Calculated properties

Q: What does vdW-DF-cx give for a neutral arsenic vacancy (VAs) in B3P2As (P3m1) (24 atoms per supercell) (remark: doubtful: the moment doesn't fit the electron count, so bands are partly filled on this k-mesh)?
A: The computed energy gap between occupied and unoccupied states is 0.000 eV.

Q: What does HSE give for ZnPbSe2 (P4/mmm)?
A: The density of states within about 0.4 eV of the Fermi energy is 0.167 states/eV per atom, the arithmetic mean of the Voigt and Reuss shear moduli is 28.25 GPa, the Young's modulus (Voigt–Reuss–Hill average) is 72.66 GPa, the energy relative to the composition-weighted average of PbSe and ZnSe in their Fm-3m forms is 174.7 meV/atom, the Poisson's ratio (Voigt–Reuss–Hill average) is 0.286 and the speed of sound (longitudinal, polycrystalline) is 3.601 km/s.

Q: What does LDA (VWN) give for the (110) surface of Y2ZnIn (P4/mmm) (12.7 Å film)?
A: The density of states within about 0.2 eV of the Fermi energy is 1.012 states/eV per atom.

Task: estimate the HISS result for Ni2Ir (I4/mmm).
Answer: K_0 277 GPa

Q: What does PET-OMat-S+D3(BJ) (machine-learned potential) give for a neutral arsenic vacancy (VAs) in WZ AlAs (48-site supercell, μ_As at the As-rich limit)?
A: The E_form is 3.75 eV.

Q: What does LDA give for Bi2Co2TaSc(100) surface (Pmn2_1) (slab thickness = 6.4 Å)?
A: The ionization potential (IP) is 4.36 eV.

Q: What does MVS give for a neutral tellurium vacancy (VTe) (4-fold site) in Sc4SbTe4 (C2/m) (27 atoms per supercell)?
A: The density of states within about 0.4 eV of the Fermi energy is 0.504 states/eV per atom.

Q: What does rVV10 give for an oxygen substitutional on nitrogen (ON) (next to 6 Mo) in Mo3TiN4 (P6_3/mmc) (1/16 substitution)?
A: The density of states within about 0.4 eV of the Fermi energy is 0.477 states/eV per atom.

Q: What does HISS give for PbS2(100) surface (Pnnm) (slab thickness = 10.8 Å)?
A: The ionization potential (IP) is 5.07 eV.

Q: What does r²SCAN give for a neutral niobium vacancy (VNb) (next to 8 Nb) in MoNb3 (Fm-3m) (32 atoms per supercell)?
A: The density of states within about 0.4 eV of the Fermi energy is 1.043 states/eV per atom.

Q: What does HSE give for AlAgSe2O8 (C2/m)?
A: The volume per atom is 13.8 Å^3/atom.

Task: estimate the r2SCAN+SOC result for a neutral arsenic-on-phosphorus antisite (AsP) in Ni4CaAsP2 (P4/mmm) (relative to the pure elements, supercell of 32 atoms) (remark: doubtful: it includes the strain energy of another functional's geometry).
Answer: E_form 0.57 eV

Task: estimate the HSE06+D3(BJ) result for Pt3Pd3S11Cl (P1) (far pair).
Answer: computed largest energy gap near the Fermi level 0.849 eV and computed energy gap between occupied and unoccupied states 0.000 eV

Experimentally, AgCl (Fm-3m) has an electron affinity of 3 eV.
Q: What does LDA give for the (001) surface of rock-salt AgCl (Fm-3m) (8.2 Å film)?
A: The conduction band minimum below the vacuum level is 4.95 eV.

Q: What does PET-OMat-S (machine-learned potential) give for hexagonal SnTi3?
A: The formation energy per atom is -0.31 eV atom⁻¹.

Q: What does GGA-PBEsol give for a neutral selenium-on-tin antisite (SeSn) (site 1 of 3) in Sn3Ge5Se2Te6 (Cm) (relative to the pure elements, supercell of 48 atoms)?
A: The E_form is 1.28 eV.

Q: What does LDA give for Cu5RuTi6(010) surface (Cmm2) (slab thickness = 19.6 Å)?
A: The vacuum work function is 4.06 eV.

Q: What does LDA give for ordered SnS1.5Se0.5 (Cm) (remark: doubtful: it includes the strain energy of another functional's geometry)?
A: The formation energy per atom is -0.47 eV atom⁻¹.

Q: What does HSE give for SnMgCa2BaSiO8 (P3)?
A: The volume per atom is 13.5 Å^3/atom.

Q: What does HSE give for Ni6Ti7(10-11) surface (R-3m) (slab thickness = 12.3 Å)?
A: The computed energy gap is 0.00 eV.

Q: What does LDA give for a neutral arsenic vacancy (VAs) (8-fold site) in La4Ca2As3N2 (I4/mmm) (33 atoms per supercell)?
A: The density of states within about 0.4 eV of the Fermi energy is 0.291 states/eV per atom.

Task: estimate the GAM result for a neutral antimony vacancy (VSb) (site 2 of 2) in ordered Ca4Sb2.5P0.5 (I-4) (28 atoms per supercell).
Answer: density of states within about 0.4 eV of the Fermi energy 0.366 states/eV per atom

Task: estimate the HSE result for Mn2Mg25Se27 (Imm2) (close dopant pair).
Answer: closest separation of the Mn atom pair 4.214 Å

Experimentally, CdSr2TeO6 (P21/c) has a band gap of 3.8 eV (powder, diffuse reflectance).
Task: estimate the r2SCAN+rVV10 result for CdSr2TeO6 (C2/m).
Answer: computed largest energy gap near the Fermi level 2.573 eV and computed energy gap between occupied and unoccupied states 2.573 eV